Calculated properties

HSE06@PBE run on RuOS (Pmn21), ε_biax = +1.6% in the (001) plane finished: calculated lowest direct band-gap energy E_dir = 2.915 eV
PBEsol run on VMn (Pm-3m) (remark: doubtful) finished: DOS near E_F (about ±0.2 eV) = 0.352 states/eV per atom
PBEsol run on YAlN2 (P4/mmm), on the lattice of ScAlN2 (remark: doubtful: the gap is so narrow that the bands may be crossed or inverted) finished: calculated band gap = 0.06 eV
PBEsol run on MgZnO2 (R3m), +1.6% biaxial strain in the (0001) plane, other dimensions held finished: energy difference ΔE with respect to the unstrained lattice = 5.464 meV/atom, half-trace of the in-plane stress tensor (compression negative) = 4.776 GPa
HSE06@PBE run on Ag2TaNbO6 (R3), ε_biax = +3% in the (0001) plane finished: calculated lowest direct band-gap energy E_dir = 3.706 eV
GW (G₀W₀@PBEsol) run on HfZrGe2O8 (I-4) finished: calculated lowest direct band-gap energy E_dir = 6.176 eV
PBE run on 10H-zinc(II) sulfide (P63mc) finished: V/N = 20.2 Å^3/atom [lab value: volume = 19.76 Å³/atom (10-layer polytype, diffraction)]
GW (G₀W₀@PBE) run on Ca2HfZrS6 (R3) finished: calculated band gap = 2.66 eV
rSCAN run on Pd2Co7Sn3 (P3m1) finished: total magnetic moment per atom = 0.87 μ_B/atom
optB88-vdW run on Ge2SSe (Pmn21), under 4.5 GPa finished: V/N = 21.2 Å^3/atom
PBEsol run on SnGeSi2O8 (C2), +1.2% biaxial strain in the (001) plane finished: calculated lowest direct band-gap energy E_dir = 3.386 eV
PBE0@PBE run on MoSe2 (molybdenum(IV) selenide), 2D sheet finished: calculated band gap = 2.84 eV
LDA run on LaZrBr2 (R3m) finished: V/N = 27.9 Å^3/atom
r2SCAN run on NiAg2Al5 (Pmm2) finished: calculated band gap = 0.00 eV
PBE run on Li2TaNbS6 (R3), -1% biaxial strain in the (0001) plane finished: strain perpendicular to the (0001) plane = 0.731 %
MS2 run on AgIn (P4/mmm) finished: DOS near E_F (about ±0.2 eV) = 0.335 states/eV per atom, avg. Fermi velocity v_F = 12.19 10⁵ m/s
PW91 run on YSc2F9 (Cmmm) finished: calculated band gap = 6.23 eV
PET-MAD-S 1.6 (machine-learned potential) run on ZrTa2 (I4/mmm), +3% [001] uniaxial strain, lateral dimensions fixed finished: lowest ω_opt(Γ) (< 0 if imaginary) = 120.9 cm^-1
r2SCAN run on Ti3Hf2C2N3 (Imm2) finished: DOS near E_F (about ±0.2 eV) = 0.329 states/eV per atom
LDA run on HfGe2SiO8 (C2/m) finished: average distance from the Hf site to its 6 nearest neighbors = 2.038 angstrom
PBE run on Sr2CuO3 (distrontium copper trioxide) (Immm), under uniaxial strain of +1.5% in the [010] direction (remark: doubtful) finished: σ (uniaxial, tension positive) = 2.086 GPa
PBEsol run on SnCN2H5Br3 (Amm2) finished: V/N = 17.4 Å^3/atom
GW (G₀W₀@PBE) run on c-boron monoarsenide, ε_biax = +1% in the (001) plane finished: calculated lowest direct band-gap energy E_dir = 3.893 eV [lab value: unstrained BAs (zinc blende, F-43m): smallest direct gap = 4.12 eV (300 K, spectroscopic ellipsometry)]
rVV10 run on GeBi3SbSe7 (P3m1) finished: V/N = 28.5 Å^3/atom